Calculated properties

crystal; space group; system; theory; remark; result; measured
anatase HfO2; I41/amd; -; WC; -; calculated bandgap energy 4.21 eV; HfO2 (monoclinic, P21/c): band gap 6.0 eV (approximate)
rhombohedral Al5P2As3; R3m; -; LDA; -; electron effective mass 0.32 m_0; -
wurtzite GaAs; -; -; rSCAN; -; lowest ω_opt(Γ) (< 0 if imaginary) 60.60 cm⁻¹; -
tetragonal CaRuO2S; P4/mmm; -; GGA-PBEsol; -; E_f -1.46 eV/atom; -
tetragonal BaSrAl7Ge; P4mm; (001)-plane biaxial strain: +3%; PW91; -; mean density of states in a window of roughly ±0.2 eV centred on EF 0.347 states/eV per atom; -
monoclinic Li4TiCrO6; C2; -; PBE+U; -; total magnetic moment per atom 0.17 μB per atom; -
HfZrTi2O8; Cmm2; -; AM05; doubtful: the result may have an error that comes from the set-up or the analysis; electron effective mass 1.81 m_0; -
triclinic Li2BiAsF12; P-1; -; vdW-DF; doubtful: it includes the strain energy of another functional's geometry; E_f -2.27 eV/atom; -
monoclinic CdHgZn2S4; Cm; -; Stillinger-Weber (force field); -; cell volume per atom 22.2 Å³/atom; -
rhombohedral MgZnO2; R-3m; -1% axial strain in the [0001] direction; GGA-PBEsol; -; "strain energy per atom 0.859 meV/atom; uniaxial stress σ (positive in tension) -2.714 GPa"; -
HgI2; -; atomically thin sheet; HSE06; -; electron affinity (EA) 4.82 eV; -
cubic Mo6TiPt; Pm-3; -; PET-OMAD-S (machine-learned potential); without LO-TO splitting; highest phonon wavenumber at q = 0 (without LO–TO splitting) 275 cm⁻¹; -
trigonal HfSiC2; P3m1; -; HSE06; -; calculated bandgap energy 1.54 eV; -
orthorhombic Cs5Cl3Br2; Cmmm; -1% axial strain in the [010] direction; vdW-DF-cx; -; "strain energy per atom 0.347 meV/atom; uniaxial stress σ (positive in tension) -0.312 GPa"; -
orthorhombic TiSi; Cmmm; -2.4% axial strain in the [001] direction; GGA-PBE; without LO-TO splitting; highest phonon wavenumber at q = 0 (without LO–TO splitting) 368 cm⁻¹; -
tetragonal MoP; I41md; lattice parameters set to TaP values; r²SCAN; without LO-TO splitting; highest phonon wavenumber at q = 0 (without LO–TO splitting) 400 cm⁻¹; unstrained MoP (P-6m2): highest zone-centre phonon 409 cm⁻¹ (single crystal, Raman at room temperature)